We ran WC on HfAuCuIn in F-43m and found that its E_f is -0.32 eV per atom.

When CuPd2In3 in P4/mmm is calculated with HSEsol+SOC, the DOS within ~0.2 eV of EF is 0.253 states/eV per atom.

When W2TaVC4 in R-3m is calculated with r2SCAN meta-GGA, the DOS within ~0.2 eV of EF is 0.471 states/eV per atom.

We ran r2SCAN meta-GGA on Hg3In3As2PSe3 in Cm, No. 8 (+3% isotropic strain within the (010) plane) and found that its volume per atom is 29.5 Å³/atom.

We ran BLYP on Ga3SiCN3 in Pm, No. 6 and found that its calculated minimum direct band gap is 2.693 eV.

When Hg4Cu4As3P in I4mm, No. 107 is calculated with DFT (PBEsol), the E_f is 0.12 eV per atom.

We ran r2SCAN meta-GGA on BaPdCuGa in R3m, No. 160 and found that its softest optical mode frequency at q = 0 (negative if unstable) is 46.74 cm⁻¹.

We ran vdW-DF-cx on copper selenite (CuSeO3) in P-1, No. 2 (remark: not the ground state) and found that its maximum site-projected spin moment is 0.548 μB. In the lab, CuSeO3 (monoclinic, P21/c) shows an ordered moment of 0.46 μB (for Cu, 1.5 K, neutron diffraction).